crystal & symmetry & case & experimental value & theory & volume [Å³ per atom] \\
\hline
WMo3S8 & Pmm2 & - & - & r²SCAN+rVV10 & 18 \\
tetragonal thallium monosulfide & I4/mcm & - & volume = 25.76 Å³/atom (diffraction) & LDA & 24 \\
In8P7As & R3 & uniaxial [0001] strain of -3.6% & - & PET-MAD-S 1.6 (machine-learned potential) & 24 \\
Ba2PCl & R-3m & uniaxial [11-20] strain of -0.8% & unstrained Ba2PCl (R-3m): volume = 35.15 Å³/atom (diffraction) & PET-OMat-S (machine-learned potential) & 36 \\
silicon carbide (SiC) & Pmma & 8 GPa & SiC (R3m) at ambient pressure: volume = 10.33 Å³/atom (diffraction) & r²SCAN+D4 & 10 \\
wurtzite aluminum phosphide & P63mc & - & - & CHGNet 0.3.0 (machine-learned potential) & 21 \\
Zr2GeSiO8 & I-4 & - & - & PBE & 10 \\
PdIrGe & P63/mmc & 16 GPa & - & PET-MAD-S 1.6 (machine-learned potential) & 14 \\
In2TeSe & P63mc & - & - & LDA & 31 \\
AlGaP2 & F-43m & - & - & GFN1-xTB (tight binding) & 22 \\
fluorite-type nickel disilicide & - & - & volume = 13.17 Å³/atom (diffraction) & CHGNet 0.3.0 (machine-learned potential) & 13 \\
dyscrasite (Ag3Sb) & Pmm2 & - & volume = 18.93 Å³/atom (diffraction) & r²SCAN & 20 \\
La2CuAl & P4/mmm & uniaxial [001] strain of -0.5% & - & vdW-DF-cx & 25 \\
ZrWMo2N4 & P-3m1 & +1.2% isotropic strain within the (0001) plane & - & PBE & 11 \\
hcp thulium & - & +1.5% isotropic strain within the (0001) plane & unstrained Tm (P63/mmc): volume = 30.27 Å³/atom (diffraction) & CHGNet 0.3.0 (machine-learned potential) & 30 \\
InGaPAs & P-4m2 & -3.6% isotropic strain within the (110) plane & - & PET-OMat-S (machine-learned potential) & 24 \\
AuCdIn8 & C222 & - & - & PBEsol & 25 \\
SnCd3Se2Te2 & P4mm & - & - & LDA & 25 \\
Si2GeSn & P-4m2 & +1.5% biaxial strain in the (001) plane & - & GFN1-xTB (tight binding) & 25 \\
K2AgLuCl6 & Fm-3m & - & - & PBE & 30 \\
Ti2W2AlC3 & P3m1 & uniaxial [0001] strain of +2% & - & r²SCAN & 12 \\
Sr2ZnN2 & I4/mmm & - & volume = 19.24 Å³/atom (diffraction) & PBE & 19 \\
zirconium tetrabromide (ZrBr4) & P2/c & +3% isotropic strain within the (001) plane & - & LDA & 30 \\
Pb2HfNbO6 & I4mm & - & - & MACE-MPA-0 (machine-learned potential) & 14 \\